Simulation summary

Task: estimate the rVV10 result for C22H12N2O2S in P-1.
Answer: lattice constant a 7.109 angstrom, b-axis lattice constant 10.51 angstrom, cell parameter along the c axis 10.60 angstrom, density 1.581 g/cm^3, average distance from each atom to its closest neighbor 1.207 angstrom and shortest O nearest-neighbour distance 1.458 angstrom
As measured, it has a = 7.175, b = 10.612, c = 10.682 Å (173.1 K, X-ray diffraction, on the paper's own axes).